formula, space group, case, functional, result, expt.
orthorhombic Ga3AlN4, "Pmn21, No. 31", "temperature: 300, grain: 50", HSE06 hybrid DFT, "lattice contribution to the thermal conductivity at 300 K, maximum over all directions (Boltzmann transport, HSE06) 138.61 W m⁻¹ K⁻¹; average isotopically pure lattice thermal conductivity at 300 K (BTE, HSE06) 145.60 W m⁻¹ K⁻¹; proportion of heat-carrying phonon scattering due to 4-phonon interactions at 300 K (Peierls-Boltzmann equation, HSE06 hybrid functional) 2.8 %; mean free path above which phonons carry half of the heat at 300 K (Boltzmann transport, HSE06) 677.6 nm; κ_ph(300 K) along a from HSE06 Boltzmann transport calculations 135.30 W m⁻¹ K⁻¹; HSE06-BTE κ_l ∥ b at 300 K 133.32 W m⁻¹ K⁻¹", -
Ba3Lu4O9, R3, -, r2SCAN meta-GGA, theoretical density 8.07 g/cm³; formation energy with respect to competing phases -12 meV/atom; cohesive energy 6.55 eV per atom, -
ε-Ag2V4O11, C2/m, (100) surface, r2SCAN meta-GGA, surface energy per unit area 0.30 J/m2, -
monoclinic HfTi2N, "C2/m, No. 12", -, r2SCAN meta-GGA, theoretical density 7.93 g/cm³; formation energy with respect to competing phases 80 meV/atom; cohesive energy 6.17 eV per atom; electronic density of states at the Fermi level N(E_F) 0.53 per eV per atom, -
orthorhombic Ta2NbO7F, "Cmmm, No. 65", -, r2SCAN meta-GGA, rigidity modulus 124 GPa; Young's modulus (Y) 320 GPa, -
tetragonal Cu2CdSnTe4, "I-42m, No. 121", -, r²SCAN+rVV10, maximum directional lattice thermal conductivity at 300 K from the Boltzmann transport equation with r2SCAN 5.64 W m⁻¹ K⁻¹, -
tetragonal MnPt2, "I41/amd, No. 141", -, r2SCAN meta-GGA, net magnetic moment μ 0.00 μB/atom, -
ZnSnAsP, I212121, -, r2SCAN meta-GGA, bulk elastic modulus 68 GPa, -
AlSiSe3, P-31m, -, r²SCAN+D4, net magnetic moment μ 0.00 μB/atom, -
alpha-TiPd, -, -, r2SCAN meta-GGA, cell volume per atom 15.5 Å^3/atom, TiPd (Pm-3m): volume = 16.08 Å³/atom (diffraction)
orthorhombic Sc5Rh4Si6, "Immm, No. 71", -, r²SCAN+rVV10, energy width of the hyperbolic regime 0.00 eV; C* (CIE L*C*h) 3; CIELAB L* 73; redness (a*) -2; b* -3; lowest plasma energy E_p over electric-field directions 1.57 eV, -
monoclinic NaCo2(SeO4)2(OH)·H2O, "Cm, No. 8", -, r²SCAN+rVV10, rigidity modulus 34 GPa; Young's modulus (Y) 87 GPa, -
huntite-type yttrium gallium borate, "R32, No. 155", -, r2SCAN meta-GGA, maximum directional lattice thermal conductivity at 300 K from the Boltzmann transport equation with r2SCAN 5.30 W m⁻¹ K⁻¹, -
Mg2In7, P-31m, (2-1-12) surface, r2SCAN meta-GGA, work function 3.93 eV, -
trigonal MgAl2Si2, "P-3m1, No. 164", -, r2SCAN meta-GGA, bulk elastic modulus 70 GPa, -
rhombohedral SrAl2Sb2O7, "R32, No. 155", -, HSE06 hybrid DFT, calculated band gap 4.32 eV, -